gamma-zirconium phosphate (Zr(H2PO4)(PO4)·2H2O): theory against experiment

Volume
- calculated, r2SCAN+rVV10: 11.23 Å³/atom
- lab: 11.48 Å³/atom (diffraction)

Density
- calculated, r2SCAN+rVV10: 2.48 g/cm³
- lab: 2.43 g/cm³ (γ)